DFT results

DFT-HSE06 run on orthorhombic BaSrAg4Ge2Si2 in Amm2, no. 38, (001) plane strained biaxially by +4.5% finished: V/N = 22.9 Å³ per atom
r²SCAN-L run on tetragonal ordered ZnS0.5Te0.5 in P-4m2, no. 115 finished: V/N = 24.0 Å³ per atom
DFT-r2SCAN run on tetragonal BeCd4Se5 in I-4, no. 82 finished: V/N = 26.0 Å³ per atom
HISS run on tetragonal Ba2IrZnN in P4/mmm, no. 123, +1% [110] uniaxial strain finished: V/N = 25.4 Å³ per atom
DFT-r2SCAN run on xenotime-type LuPO4, -1.5% [001] uniaxial strain finished: V/N = 11.4 Å³ per atom [lab value: unstrained LuPO4 (I41/amd): volume 11.44 Å³/atom (298 K, diffraction)]
DFT-r2SCAN run on rhombohedral BN in R3m, no. 160 finished: V/N = 5.9 Å³ per atom [lab value: BN (F-43m): volume 5.91 Å³/atom (diffraction)]
DFT (LDA) run on rock-salt SrO in Fm-3m, no. 225 finished: V/N = 16.2 Å³ per atom [lab value: volume 17.01 Å³/atom (diffraction)]
vdW-DF2 run on tetragonal Sr2Mn2OTe2F2 in I4/mmm, no. 139 finished: V/N = 21.6 Å³ per atom
HISS run on orthorhombic LaTaNbIr2 in F222, no. 22 finished: V/N = 21.0 Å³ per atom
GFN1-xTB (tight binding) run on tetragonal BeTe in P42/mnm, no. 136, -1% [110] uniaxial strain finished: V/N = 22.5 Å³ per atom
HISS run on orthorhombic MgZr3N in Pmmm, no. 47 finished: V/N = 19.0 Å³ per atom
HSE12s+SOC run on BaPtZnIn in R3m, +1.5% uniaxial strain along [0001] finished: V/N = 27.2 Å³ per atom
PET-OMat-S (machine-learned potential) run on cubic CaMnCr4Se8 in F-43m, no. 216 finished: V/N = 23.1 Å³ per atom
MS-PBEl run on tetragonal MgVPb in P4/nmm, no. 129, at 4 GPa finished: V/N = 19.3 Å³ per atom
WC run on CaRhZn2 in R3m finished: V/N = 19.8 Å³ per atom
DFT (LDA) run on orthorhombic Ga3AlAs2Sb2 in Pmm2, no. 25 finished: V/N = 25.0 Å³ per atom